Calculated properties

We ran GGA-PBE on hexagonal NiMg2 (under biaxial strain of +2.4% in the (11-20) plane) and found that its average volume per atom is 17.7 Å3/atom. Experimentally, unstrained NiMg2 (P6222) has a volume of 17.25 Å³/atom (diffraction).
When AlGaO3 in R-3 is calculated with GGA-PBE, the average volume per atom is 9.4 Å3/atom.
We ran r²SCAN on Ti3SrBa2O9 in Cmmm ([100] axis strained uniaxially by -0.8%) and found that its average volume per atom is 12.5 Å3/atom.
When Ga2BAl3N6 in P31m is calculated with GGA-PBEsol, the average volume per atom is 9.8 Å3/atom.
We ran GGA-PBE on TaMoRe2 in P2/m and found that its average volume per atom is 15.9 Å3/atom.
When ordered Si0.5Ge0.25Sn0.25 in P3m1 is calculated with PET-OMAD-S (machine-learned potential), the average volume per atom is 23.9 Å3/atom.
We ran SevenNet-0 (machine-learned potential) on Al2CuCo in P4/mmm ([100] axis strained uniaxially by -0.75%) and found that its average volume per atom is 12.6 Å3/atom.
We ran GGA-PBEsol on MnAu in C2/m (-1% biaxial strain in the (100) plane) and found that its average volume per atom is 15.4 Å3/atom.
When CuPt-ordered Ga2AsSb in R3m is calculated with GGA-PBE (remark: doubtful), the average volume per atom is 27.0 Å3/atom.
When Fe2O3 in R-3c (under biaxial strain of -0.8% in the (0001) plane) is calculated with GGA-PBEsol (remark: doubtful: the cells may be in different spin or electronic states, so their differences needn't come from the stated change), the average volume per atom is 8.5 Å3/atom. Experimentally, unstrained Fe2O3 (R-3c) has a volume of 10.06 Å³/atom (diffraction).
We ran MACE-MPA-0 (machine-learned potential) on NbBiCa2O6 in I4/m and found that its average volume per atom is 14.6 Å3/atom.
We ran PBE+D3(BJ) on CsSnClI2 in P4/mmm (at 4 GPa) and found that its average volume per atom is 37.1 Å3/atom.